Calculated properties

When SrCO3 (Pnma) is measured, a = 6.027, b = 5.107, c = 8.414 Å (diffraction, on the paper's own axes). DFT (LDA) gives strontianite (SrCO3) (space group Pnma) a lattice constant a of 5.785 Å, a lattice constant b of 5.029 Å and a lattice constant c of 8.310 Å.
Experiment gives PbBi2S4 (Pnma) a bulk modulus of 51 GPa (galenobismutite, single crystal, third-order Birch-Murnaghan fit to 20.9 GPa, X-ray diffraction under pressure). HSE06, Reuss's bound, as under hydrostatic pressure gives PbBi2S4 (space group Pnma) (remark: it relaxed far from the starting structure) a bulk modulus of 24 GPa.
r2SCAN-L predicts that γ-Ge3N4 (space group Fd-3m) has a volume of 10.0 Å³ per atom.
Experimentally, CaI2 (P-3m1) has a = 4.49 Å (CdI2 type). AM05 predicts that calcium iodide (space group #164) (remark: it relaxed far from the starting structure) has a lattice constant a of 4.496 Å and a lattice constant c of 10.939 Å.
When Pd2Si (P-62m) is measured, a = 6.497 Å (Fe2P type (C22), Pd-rich limit). optB86b-vdW predicts that palladium silicide (space group #189) has a lattice constant a of 6.488 Å and a lattice constant c of 3.505 Å.
In experiments on InBr (Cmcm), the volume is 32.67 Å³/atom (diffraction). rev-vdW-DF2 gives indium(I) bromide (space group #63) a volume of 32.2 Å³ per atom.
Experimentally, BaO9Si3Ti (P-6c2) has a volume of 13.31 Å³/atom (diffraction). r2SCAN, at 300 K with vibrations gives BaO$_9$Si$_3$Ti (space group #188) a volume of 13.5 Å³ per atom.
In experiments on LiO4Ti2 (Fd-3m), the volume is 10.55 Å³/atom (diffraction). MS2 gives LiO$_4$Ti$_2$ spinel a volume of 10.5 Å³ per atom.
Experiment gives BaCO3 (Pnma) a formation enthalpy of -291.3 kcal/mol (witherite, single crystal, 298 K). DFT (r2SCAN) predicts that witherite (barium carbonate) has a formation energy of -2.45 eV per atom.
Experimentally, KNb3O8 (Cmcm) has a volume of 14.91 Å³/atom (diffraction). vdW-DF3-opt2 predicts that potassium triniobate (space group #63) has a volume of 15.1 Å³ per atom.
In experiments on InSb (F-43m), the band gap is 0.17 eV (ZnS type, 298 K). r2SCAN0 gives zincblende indium antimonide (space group #216) (on the r2SCAN+rVV10 structure) a calculated band gap of 1.13 eV.
In the lab, Cs2Ge3S8Zn (phase not stated) shows a band gap of 3.32 eV. DD-RSH-CAM with r2SCAN's spin-orbit coupling gives Cs$_2$Ge$_3$S$_8$Zn (space group #14) (on the r2SCAN+rVV10 structure) (remark: it relaxed far from the starting structure) a calculated band gap of 4.23 eV.
As measured, TaNi3 (Pmmn) has a volume of 12.34 Å³/atom (diffraction). RPBE gives TaNi3 (space group P21/m) a volume of 12.7 Å³ per atom.
rVV10 predicts that titanium tetrachloride (space group #14) has a calculated band gap of 3.10 eV.
optB86b-vdW gives yttrium hexaboride (space group #221) an elastic constant C33 of 455 GPa, an elastic constant C44 of 31.1 GPa and an elastic constant C66 of 31.1 GPa.
As measured, Cr (Im-3m) has a = 2.884 Å (bcc, X-ray diffraction). OFR2 gives Cr (space group Im-3m) a lattice constant a of 2.863 Å.
As measured, LaP (Fm-3m) has a = 6.02 Å (cubic). r2SCAN+rVV10 gives rock-salt LaP (space group Fm-3m) a lattice constant a of 6.050 Å.
As measured, MgO (Fm-3m) has a band gap of 7.8 eV (direct). hybrid DFT (HSE06) gives rocksalt magnesium oxide a calculated least direct gap of 6.54 eV.
hybrid DFT (HSE06) gives Ba3NiTa2O9 (space group P-3m1) (on the r2SCAN+D3 structure) (remark: on the structure from r²SCAN+D3) an electronic permittivity of 4.36.
Measurements on KF (Fm-3m) find a zone-centre TO phonon of 191 cm⁻¹ (300 K, absorption spectra). rVV10 predicts that potassium fluoride (space group #225) has a TO phonon at Γ of 200 cm⁻¹.
In the lab, BeAl2O4 (Pnma) shows a refractive index of 1.75 (chrysoberyl, gemstone, birefringent) and a size of the birefringence of 0.009 (chrysoberyl, single crystal, natural gem). revPBE+D3 gives BeAl2O4 (space group Pnma) (remark: of the electrons alone, at long wavelengths) a refractive index of 1.77 and a birefringence of 0.00798.
vdW-DF3-opt2 predicts that In$_3$Ru (space group #136) has a formation energy of -0.12 eV per atom.
HSE06+D3 predicts that La4Cu6MnS10 (space group P-1) (remark: D3 may have made this false) has a spin moment of Mn of 4.41 μB.
As measured, GeS (Pnma) has a formation enthalpy of -69 kJ/mol (orthorhombic). rVV10 gives orthorhombic germanium monosulfide a formation energy of -0.36 eV per atom.
When ZnGeN2 (Pna21) is measured, the band gap is 3.3 eV (approximate value). B3LYP gives orthorhombic ZnGeN2 (space group Pna21) (on the r2SCAN structure) a calculated least direct gap of 3.64 eV.
Experimentally, YCl3 (C2/m) has a = 6.92, b = 11.94, c = 6.44 Å (diffraction, on the paper's own axes). DFT (LDA) gives yttrium chloride (space group #12) a lattice constant a of 6.765 Å, a lattice constant b of 11.621 Å, a lattice constant c of 6.150 Å and a cell angle β of 111.29 degrees.
In experiments on CdS4Sc2 (Fd-3m), a = 10.733 Å (spinel). revPBE+D3 gives CdS$_4$Sc$_2$ thiospinel a lattice constant a of 10.649 Å.
Experiment gives B4C (R-3m) a bulk modulus of 247 GPa. rVV10 predicts that boron carbide (space group #8) has a bulk modulus of 236 GPa.
When TaB2 (P6/mmm) is measured, the volume is 8.93 Å³/atom (diffraction). PET-OMat (a learned potential that was trained on PBE), at its own relaxed structure and not DFT's predicts that AlB2-type tantalum diboride (space group #191) has a volume of 9.2 Å³ per atom.
HISS gives Cs$_2$Sb (space group #62) (on the r2SCAN+rVV10 structure) a calculated band gap of 1.01 eV.
hybrid DFT (HSE06) gives Fe$_2$SnV (space group #225) a formation energy of 0.06 eV per atom.
As measured, BaZrS3 (Pnma) has a band gap of 1.78 eV (powder, diffuse reflectance). DFT-PBEsol predicts that perovskite barium zirconium sulfide has a calculated band gap of 0.92 eV.